Simulation summary

Al3InGa2P3As3 (Cm) by DFT-r2SCAN -> harmonic mean of the directional hole effective masses 0.249 m_0
CuPt-ordered Ga2PAs (R3m) by PBE0@PBE -> calculated band gap 2.13 eV; vs measured: GaP0.5As0.5 (alloy, F-43m): band gap = 2.05 eV
MnZn (Pm-3m), Ga substituting for Zn, 6.25% Ga by DFT-PBEsol -> D(E) averaged from about 0.4 eV below to about 0.4 eV above EF 0.597 states/eV per atom, electron spin polarization in an energy window around EF -41.69 %, net spin magnetization integrated over the cell 43.86 μ_B, max. atomic spin moment ms 2.749 μ_B
SnSe2 (Fd-3m) by DFT-r2SCAN -> calculated band gap 0.62 eV; vs measured: SnSe2 (1T layered hexagonal (trigonal), P-3m1): band gap = 1.0 eV (optical absorption)
TiPtSTe3 (Pm), 2D sheet, 1L nanosheet by DFT (LDA) (remark: doubtful) -> workfunction 4.68 eV
Co3Au (Pm-3m) by DFT-PBE -> magnetic moment per atom 1.29 Bohr magnetons per atom
LaSiGeNbO8 (I-4m2) by DFT-PBEsol -> Hill shear modulus 52.76 GPa, modulus of elasticity (Hill average) 143.5 GPa, C11 293.9 GPa, C12 56.89 GPa, C13 112.2 GPa, C33 442.5 GPa
Mo2SeTe3 (Pmn2_1), 2D sheet, 1L nanosheet by rev-vdW-DF2 -> mean NN distance 2.638 Å, z_max − z_min of the atomic positions 3.715 Å, lattice parameter along the a axis 3.481 Å, b lattice parameter 6.024 Å
HfOs (Pm-3m), (110)-oriented surface, film thickness 6.8 Å by DFT-PBE -> workfunction 4.54 eV
GeSi3C3Sn (P3m1), neutral C-on-Si antisite (site 1 of 3), 32-atom cell by DFT-PBEsol -> D(E) averaged from about 0.4 eV below to about 0.4 eV above EF 0.135 states/eV per atom
Sn5ZnO6 (Pm) by DFT (LDA) -> harmonic mean of the directional hole effective masses 0.874 m_0
Hf2Zr2C3 (R3m) by DFT-PBE -> D(E) averaged from about 0.4 eV below to about 0.4 eV above EF 0.363 states/eV per atom
LiAuCu (Imma), Al substituting for Li, 25% Al by PW91 -> D(E) averaged from about 0.4 eV below to about 0.4 eV above EF 0.328 states/eV per atom
YPb2TaO6 (Amm2), neutral Pb_i, 30-site supercell by DFT-PBE -> maximum displacement of a host atom from its unrelaxed position 0.937 Å
TaWC2 (Pmm2), neutral Va_C (next to 4 Ta and 2 W), 32-site supercell by DFT-r2SCAN -> D(E) averaged from about 0.4 eV below to about 0.4 eV above EF 0.474 states/eV per atom
rutile SnO2 by DFT-PBEsol -> mean atomic volume 12.2 Å³ per atom; vs measured: volume = 11.92 Å³/atom (diffraction)